DFT results

Within HSE06, ferroelectric lithium tantalate [R3c] is found to have a mean atomic volume of 10.5 Å³ per atom. Measurements on it find a volume of 10.57 Å³/atom (293 K, diffraction).
Within PBEsol, tetragonal CoIrAl₂ [P4/mmm] (1/1 superlattice) is found to have a density of 10.26 g cm⁻³, an average nearest-neighbor distance of 2.498 angstrom, a lattice constant a of 2.921 angstrom, a cell length c of 5.790 angstrom, a mean Co–neighbor distance (8 nearest neighbors) of 2.473 angstrom and a mean Ir–neighbor distance (8 nearest neighbors) of 2.574 angstrom.
tetragonal RhAuCd₂In₂ [P4/mmm] (4/4 superlattice) was studied in PET-MAD-S 1.6 (machine-learned potential), where its mean atomic volume equals 22.4 Å³ per atom.
Within r2SCAN, Co2PtAl3 [P4/mmm] is found to have an E_form of -0.69 eV atom⁻¹.
2H-gold was studied in HISS, where its mean atomic volume equals 17.5 Å³ per atom. Measurements on it find a volume of 17.77 Å³/atom (diffraction).
TiMo [Pmma] (2 + 2 superlattice) was studied in r2SCAN, where its mean Mo–neighbor distance (11 nearest neighbors) equals 2.854 angstrom.
Within MACE-MPA-0 (machine-learned potential), monoclinic BaSrCaMgCd₂Sb₂As₂ [Cm] (1/1 superlattice) is found to have a polycrystalline shear modulus in the Voigt-Reuss-Hill approximation of 21.07 GPa, a VRH-averaged elastic modulus E of 53.66 GPa, a highest Γ-point phonon frequency of the simulation cell of 205.9 cm-1, a Poisson's ratio (Hill) of 0.274, a polycrystalline longitudinal elastic wave velocity v_l of 3.617 km/s and a transverse acoustic velocity v_T in polycrystalline form of 2.019 km/s.
Within r2SCAN, tetragonal Al₂SbAs [P4̄2₁m] (2/2 superlattice) is found to have a lowest photon energy hν with α ≥ 10 μm⁻¹ of 2.643 eV, a spectral reflectance at 589 nm of 31.58 %, a RI at 589 nm of 3.565, an extinction coefficient k at 589 nm of 0.062, a RI at 193 nm of 1.211 and an extinction coefficient k at 193 nm of 2.401.